compound; symmetry; system; method; remark; calculated electronic band gap [eV]; experimental value
coesite (SiO2); C2/c; +1% biaxial strain parallel to (010); HSE06; -; 7.55; SiO2 (P3221): optical gap = 8.5 eV (the onset of absorption, not the exciton's peak, at 80 K, by optical absorption, on a single crystal)
PbSc2RuO6; R3; -; LDA; -; 0.00; -
half-Heusler TiPtGe; -; -1.5% biaxial strain parallel to (110); PBEsol; -; 0.80; -
Pb2SnCl6; R-3m; -; HSE06; -; 3.06; -
Hg2InAlCl4; Cm; -; mTASK; -; 2.13; -
Li2InGaSe4; I-4; -; HSE06; -; 2.85; -
BeZnS2; P-4m2; -; r2SCANh; -; 4.14; -
GaAlInBP4; Pm; -; DSH; -; 1.34; -
B3P2Sb; Imm2; +1.2% axial strain in the [100] direction; DD-RSH-CAM; -; 1.16; -
Mo5Ru3; Cmmm; -; HSE06; -; 0.00; -
Cd4SSe2Te; Pmm2; -; optB86b-vdW; -; 0.37; -
MgCu4Zn2Ga; P4/mmm; -; HSE06; -; 0.00; -
AgNb2B6; P6/mmm; -; r2SCAN; -; 0.00; -
BaSr2Ti3O9; P4/mmm; -; PBE0-1/3; -; 4.80; -
CsLiCdS2; I-4m2; -; rSCAN; -; 2.63; -
Ba2SrHf3O9; P-3m1; -; OFR2; -; 3.74; -
As4Se3Te3; Cm; -2% biaxial strain in the (100) plane; evGW@r2SCAN; -; 0.82; unstrained As2Se1.5Te1.5 (alloy, amorphous): optical gap = 0.94 eV (optical absorption edge)
Ba2Cd3AuGe4; C222; -; HSE06; -; 0.00; -
CaZrN2; R-3m; +0.5% biaxial strain parallel to (0001); AM05; -; 0.40; -
V6Sn2O; Fm-3m; -; SG4; -; 0.00; -
BaSrCu3O5; Amm2; -3% biaxial strain in the (001) plane; HSE06; -; 0.00; -
KMgBi; P4/nmm; -; HSE06; -; 0.96; band gap = 0.02 eV (single crystal, 5.2 K, scanning tunnelling spectroscopy)
TaTiN; P4/nmm; -; HSE06; -; 0.00; -
KLaTl2I6; R3; -; revM06; doubtful: it relaxed to a cell whose proportions differ from the given one's by over 8%; 5.60; -
3R-TaS2; R3m; +1% biaxial strain parallel to (0001); HSEsol; -; 0.00; -
HfMo5Ga2; P-4m2; -; PBEsol; -; 0.00; -
TiZr2Se3S3; P1; constrained to the HfZr2Se3S3 lattice; HSE06+D3(BJ); -; 0.83; -
In3Ga2N4As; R3m; -; HSE06; -; 0.00; -
TiAg3; P6_3/mmc; -; SCAN+rVV10; -; 0.00; -
Al3BAs4; R3m; -; PBEsol; -; 0.37; -
tetragonal YNbO4; -; +0.75% axial strain in the [001] direction; DD-RSH-CAM+SOC; -; 6.78; unstrained YNbO4 (C2/c): optical gap = 4.3 eV (luminescence excitation spectrum)
MgZn4SeTe4; Imm2; -; mBJ; -; 2.46; -